trigonal Ir3RhCo6 [P3m1] by MACE-MPA-0 (machine-learned potential) (remark: without LO-TO splitting) → highest-frequency Γ mode without LO–TO splitting 254 1/cm
Mo2RuCo3 [R-3m] by PET-OMat-S (machine-learned potential) (remark: without LO-TO splitting) → highest-frequency Γ mode without LO–TO splitting 381 1/cm
cubic Ca6HfS8 [Fm-3m] by MACE-MPA-0 (machine-learned potential) (remark: without LO-TO splitting) → highest-frequency Γ mode without LO–TO splitting 291 1/cm
Hf5MnRh4 [P4/mmm] by PBEsol (remark: without LO-TO splitting) → highest-frequency Γ mode without LO–TO splitting 235 1/cm
cubic Mg6TiO8 [Fm-3m], [001] axis strained uniaxially by +1% by r2SCAN (remark: without LO-TO splitting) → highest-frequency Γ mode without LO–TO splitting 670 1/cm
orthorhombic IrNi2Cu2 [Imm2] by MACE-MPA-0 (machine-learned potential) (remark: without LO-TO splitting) → highest-frequency Γ mode without LO–TO splitting 228 1/cm
monoclinic C4H2N2O4 [P21/c] by SevenNet-0+D3(BJ) (machine-learned potential) (remark: doubtful: it relaxed to a cell whose proportions differ from the given one's by over 8%; without LO-TO splitting) → highest-frequency Γ mode without LO–TO splitting 3106 1/cm
monoclinic Sn3Ge4SeTe6 [C2/m] by PET-OMat-S (machine-learned potential) (remark: without LO-TO splitting) → highest-frequency Γ mode without LO–TO splitting 133 1/cm
Mg3Cu2Cd2P4 [P-3m1] by PET-OMat-S (machine-learned potential) (remark: without LO-TO splitting) → highest-frequency Γ mode without LO–TO splitting 267 1/cm
orthorhombic Be2C3 [Pnnm] by MACE-MPA-0 (machine-learned potential) (remark: doubtful: it relaxed to a cell whose proportions differ from the given one's by over 8%; without LO-TO splitting) → highest-frequency Γ mode without LO–TO splitting 1477 1/cm
La2Zn5In3 [P-4m2] by PET-OMat-S (machine-learned potential) (remark: without LO-TO splitting) → highest-frequency Γ mode without LO–TO splitting 199 1/cm
tetragonal ordered K0.5Li0.5Sn2Cl5 [I422] by MACE-MPA-0 (machine-learned potential) (remark: without LO-TO splitting) → highest-frequency Γ mode without LO–TO splitting 252 1/cm
orthorhombic ordered MgP0.5Sb1.5 [Cmc21] by PET-MAD-S 1.6 (machine-learned potential) (remark: without LO-TO splitting) → highest-frequency Γ mode without LO–TO splitting 336 1/cm
BaSe2Te [P-421m] by MACE-MPA-0 (machine-learned potential) (remark: without LO-TO splitting) → highest-frequency Γ mode without LO–TO splitting 194 1/cm
orthorhombic Ca2CeIr [Cmcm] by SevenNet-0 (machine-learned potential) (remark: without LO-TO splitting) → highest-frequency Γ mode without LO–TO splitting 178 1/cm
trigonal Ba3Sc2HfO9 [P-3m1] by SevenNet-0 (machine-learned potential) (remark: without LO-TO splitting) → highest-frequency Γ mode without LO–TO splitting 665 1/cm
hexagonal Ni3AuIn2 [P6/mmm] by LDA (remark: without LO-TO splitting) → highest-frequency Γ mode without LO–TO splitting 257 1/cm
orthorhombic FeCu3F7 [Cmmm] by PET-OMat-S (machine-learned potential) (remark: without LO-TO splitting) → highest-frequency Γ mode without LO–TO splitting 519 1/cm
trigonal TaFe2P2 [P-3m1] by SevenNet-l3i5 (machine-learned potential) (remark: without LO-TO splitting) → highest-frequency Γ mode without LO–TO splitting 443 1/cm
monoclinic Zr2Nb2Si3 [C2/m] by PBEsol (remark: without LO-TO splitting) → highest-frequency Γ mode without LO–TO splitting 454 1/cm
tetragonal HfTa2N [P4/nmm] by r2SCAN (remark: without LO-TO splitting) → highest-frequency Γ mode without LO–TO splitting 554 1/cm
tetragonal BaLa5S8 [I-4] by HSE06 (remark: without LO-TO splitting) → highest-frequency Γ mode without LO–TO splitting 273 1/cm
hexagonal Sc2PtPdGa2 [P-6m2] by SevenNet-l3i5 (machine-learned potential) (remark: without LO-TO splitting) → highest-frequency Γ mode without LO–TO splitting 256 1/cm
rhombohedral Mg6SnSSe6 [R3m] by PBEsol (remark: without LO-TO splitting) → highest-frequency Γ mode without LO–TO splitting 331 1/cm
tetragonal Ta2CrZn [P4/mmm] by HSE06 (remark: without LO-TO splitting) → highest-frequency Γ mode without LO–TO splitting 263 1/cm
orthorhombic Hf2ZnAl [Amm2] by MACE-MPA-0 (machine-learned potential) (remark: without LO-TO splitting) → highest-frequency Γ mode without LO–TO splitting 282 1/cm
tetragonal ordered Cs0.5Rb1.5S [P-4m2] by SevenNet-0 (machine-learned potential) (remark: without LO-TO splitting) → highest-frequency Γ mode without LO–TO splitting 144 1/cm
hexagonal CsHfBr3 [P63/mmc] by MACE-MPA-0 (machine-learned potential) (remark: without LO-TO splitting) → highest-frequency Γ mode without LO–TO splitting 149 1/cm
CO2 [P42/mnm], at 2 GPa by rev-vdW-DF2 (remark: without LO-TO splitting) → highest-frequency Γ mode without LO–TO splitting 2276 1/cm [expt.: CO2 (alpha-CO2 (cubic), Pa-3): highest zone-centre phonon = 2344 cm⁻¹ (film, 65 K, infrared transmission spectroscopy)]
Mg2Ta2O7 [C2/m] by PBEsol (remark: doubtful; without LO-TO splitting) → highest-frequency Γ mode without LO–TO splitting 948 1/cm
tetragonal Ni3Bi [I4/mmm] by HSE06 (remark: doubtful: it relaxed to a cell whose proportions differ from the given one's by over 8%; without LO-TO splitting) → highest-frequency Γ mode without LO–TO splitting 228 1/cm
orthorhombic GdCoGe3 [Cmmm] by PET-OMat-S (machine-learned potential) (remark: without LO-TO splitting) → highest-frequency Γ mode without LO–TO splitting 294 1/cm